Computed values

At the GGA-PBE level, Sr$_{2}$AuMnGe$_{2}$ (space group Pnma, no. 62) shows a magnetic moment per atom of 0.00 μ_B/atom. At the r²SCAN level, HfGeO4 (space group C2/m) shows a calculated min. direct gap of 4.527 eV. According to GGA-PBEsol, RuCo$_{5}$ (space group Amm2, no. 38) ((100)-plane biaxial strain: -3%) has a calculated energy gap of 0.00 eV. At the non-SCC DFTB (tight binding) level, quartz (silicon dioxide) (space group P3$_{1}$21, no. 152) ((0001) plane strained biaxially by +2.4%, remaining dimensions unchanged) shows an E(ε) − E(0) of 3.217 meV per atom and an average in-plane stress (tensile positive) of 1.664 GPa. According to GGA-PBE, BaSrTi2O6 (space group Cm) (+3% biaxial strain in the (001) plane) has a volume per atom of 13.3 Å³ per atom. According to PBE+D3(BJ), CuScF$_{2}$Cl$_{2}$ (space group P4mm, no. 99) has a density of 3.631 g/cc, a nearest-neighbor distance averaged over all atoms of 2.246 Å, an a of 3.532 Å, a c of 7.970 Å and a mean distance d$_{avg}$ of the 4 nearest atoms from the Sc site of 1.983 Å. At the GGA-PBEsol level, BiNbSe$_{4}$ (space group Cmmm, no. 65) shows a density of states at the Fermi level of 0.267 states/eV per atom. According to GGA-PBE, a sheet of CuZnAsBr (remark: doubtful) has a vacuum work function of 4.88 eV. According to AM05, CoNi$_{3}$W$_{8}$ (space group Pm-3m, no. 221) has a magnetic moment per atom of 0.18 μ_B/atom. At the GGA-PBE level, Li2SrTaNbO7 (space group I4mm) shows a volume per atom of 12.2 Å³ per atom. According to GGA-PBEsol, Pb4Zn2SeTe5 (space group Pm) (-2.4% biaxial strain in the (010) plane) has a calculated min. direct gap of 0.754 eV. According to PBE+U, cubic PbTiO3 (space group Pm-3m) has a volume per atom of 12.8 Å³ per atom. In the lab, PbTiO3 (P4mm) shows a volume of 12.62 Å³/atom (298 K, diffraction). According to GGA-PBEsol, Si$_{2}$GeO$_{6}$ (space group C222, no. 21) (+0.8% uniaxial deformation along [100]) has an a of 5.184 Å, a cell length b of 9.036 Å, a c of 5.645 Å, a density of 2.823 g/cc, a nearest-neighbor distance averaged over all atoms of 1.632 Å and a minimum first-shell coordination distance d$_{min}$ of Si of 1.617 Å. At the GGA-PBEsol level, ordered TiSi$_{0.75}$Ge$_{0.25}$ (space group P2/m, no. 10) (external pressure of 15 GPa) shows a near-Fermi-level density of states (DOS, window half-width ≈ 0.2 eV) of 0.526 states/eV per atom. At the RPBE level, Cu$_{3}$Al$_{2}$ (space group C2/m, no. 12) ((001) plane strained biaxially by +1.5%, remaining dimensions unchanged) shows a near-Fermi-level density of states (DOS, window half-width ≈ 0.2 eV) of 0.219 states/eV per atom, an E(ε) − E(0) of 5.171 meV per atom and an average in-plane stress (tensile positive) of 3.902 GPa. At the GGA-PBEsol level, PbSn$_{4}$Te$_{5}$ (space group I4/mmm, no. 139) shows a formation energy per atom of -0.30 eV per atom. According to GGA-PBE, Mg$_{2}$MnPt$_{5}$B$_{2}$ (space group P4/mbm, no. 127) has an a of 9.310 Å and a c of 3.217 Å. According to GGA-PBEsol, Zr2FeBiTe2 (space group P-4m2) has a magnetic moment per atom of 0.35 μ_B/atom. According to AM05, HfTaSi (space group Pnma) has a volume per atom of 17.2 Å³ per atom. At the GGA-PBE level, Mn$_{3}$Fe$_{3}$GaSi (space group R3m, no. 160) (+1% uniaxial deformation along [0001]) (remark: doubtful) shows a magnetic moment per atom of 0.51 μ_B/atom. According to B3LYP, Mg$_{5}$HgS$_{3}$Te$_{3}$ (space group P3m1, no. 156) has a calculated min. direct gap of 1.581 eV. According to PET-MAD-S 1.6 (machine-learned potential), PdAg$_{2}$Cu$_{3}$Sn$_{2}$ (space group Pm, no. 6) (-1.6% uniaxial deformation along [100]) has an E(ε) − E(0) of 0.931 meV per atom and a uniaxial stress (tension positive) of -1.179 GPa. At the SevenNet-0 (machine-learned potential) level, In$_{2}$ScAlO$_{4}$ (space group P-3m1, no. 164) shows an elastic stiffness c44 of 15.01 GPa, a ν$_{VRH}$ of 0.339, a longitudinal wave velocity of the polycrystalline aggregate of 5.106 km s⁻¹, a transverse sound velocity v$_{t}$ of the polycrystalline aggregate of 2.521 km s⁻¹ and an elastic Debye temperature θ$_{D}$ of 350.9 K. At the GGA-PBEsol level, CrSO$_{6}$ (space group I4/mmm, no. 139) (external pressure of 7.5 GPa) (remark: doubtful) shows a near-Fermi-level density of states (DOS, window half-width ≈ 0.4 eV) of 0.489 states/eV per atom. At the GGA-PBE level, a sheet of tungsten telluride (remark: without LO-TO splitting) shows an ω$_{max}$(Γ) of 240 cm⁻¹. At the PBE+D3(BJ) level, W$_{3}$MoS$_{3}$Se$_{5}$ (space group P3m1, no. 156) ((0001)-plane biaxial strain: -3.6%) shows an a of 3.113 Å, a c of 25.41 Å, a density of 8.861 g/cc, a nearest-neighbor distance averaged over all atoms of 2.451 Å, a minimum first-shell coordination distance d$_{min}$ of S of 2.393 Å and a longest S–X distance (X = first-shell neighbor) of 2.394 Å. According to optB88-vdW, WSeTe (space group P-6m2) has a volume per atom of 23.7 Å³ per atom. At the r2SCAN+rVV10 level, BeLa$_{2}$Sb$_{2}$S (space group P-6m2, no. 187) (cell parameters taken from BeLa$_{2}$Sb$_{2}$Se) shows a calculated min. direct gap of 0.815 eV. At the GGA-PBE level, LiPd$_{2}$Zn (space group Fm-3m, no. 225) shows a near-Fermi-level density of states (DOS, window half-width ≈ 0.2 eV) of 0.178 states/eV per atom and an average v$_{F}$ of 10.22 10⁵ m/s. According to GGA-PBEsol, Mg$_{3}$CdZn$_{2}$S$_{6}$ (space group P3m1, no. 156) (cell parameters taken from Mg$_{3}$CdZn$_{2}$Se$_{6}$) has a calculated energy gap of 1.57 eV. According to GGA-PBE, HgZnTe2 (space group R3m) (remark: doubtful) has a G$_{VRH}$ of 15.97 GPa, a Hill-averaged Young's modulus of 42.08 GPa, an elastic stiffness c11 of 61.31 GPa, an elastic stiffness c12 of 28.07 GPa, an elastic stiffness c13 of 23.99 GPa and an elastic stiffness c33 of 71.49 GPa. At the GGA-PBEsol level, Nb$_{4}$WC$_{5}$ (space group R-3m, no. 166) (cell parameters taken from Zr$_{4}$WC$_{5}$) shows a near-Fermi-level density of states (DOS, window half-width ≈ 0.2 eV) of 0.491 states/eV per atom.